Within DFT-HSE06, Pd3Rh (space group Pmmm, no. 47) is found to have a calculated bandgap energy of 0.00 eV. TeAsBr (space group P3m1, no. 156) (at the lattice parameters of TeAsI) was studied in GW (G0W0 from r2SCAN), where its calculated bandgap energy equals 1.64 eV. As measured, AlPt (P213) has a band gap of 0 eV (a metal, no gap). B20 AlPt was studied in TASK, where its calculated bandgap energy equals 0.00 eV. ZrTi5S8 (space group Cmmm) (+1.5% uniaxial strain along [001]) was studied in optB88-vdW, where its calculated bandgap energy equals 0.00 eV. Within DFT-HSE06, VTlF8 (space group Amm2, no. 38) (ε_[001] = +1%, uniaxial) is found to have a calculated bandgap energy of 3.18 eV. K3NaAg2SbBi (space group Pm, no. 6) (ordering with Pm symmetry, 48% of pairs unlike) was studied in DFT-HSE06 (remark: doubtful: a label or description may not fit the structure that was computed), where its calculated bandgap energy equals 1.27 eV. Within SCAN+rVV10, AlPd2 (space group P63/mmc, no. 194) is found to have a calculated bandgap energy of 0.00 eV. Ni4PtAl3 (space group P4/mmm) was studied in BLYP, where its calculated bandgap energy equals 0.00 eV. Within rev-vdW-DF2, Cd2Sn2SeTe3 (space group P3m1, no. 156) is found to have a calculated bandgap energy of 0.00 eV. Ga4InSb2As3 (space group Imm2, no. 44) was studied in DFT-HSE06, where its calculated bandgap energy equals 0.43 eV. Cd8Mg (space group I4/mmm, no. 139) was studied in DFT (LDA), where its calculated bandgap energy equals 0.00 eV. dipotassium oxide (space group P42/mnm, no. 136) was studied in QSGW, where its calculated bandgap energy equals 3.77 eV. SnZnCu2S2Se2 (space group P1, no. 1) was studied in MS-B86bl (remark: doubtful: the gap is so narrow that the bands may be crossed or inverted), where its calculated bandgap energy equals 0.02 eV. Within DFT-HSE06, AlGaIn5P7 (space group R3m, no. 160) ((0001)-plane biaxial strain: -1.2%) is found to have a calculated bandgap energy of 1.55 eV. Within DFT-HSE06, CuLuBaTe3 (space group Cmcm, no. 63) is found to have a calculated bandgap energy of 1.23 eV. Within optPBE-vdW, OsAs6O12 (space group R-3, no. 148) is found to have a calculated bandgap energy of 0.00 eV.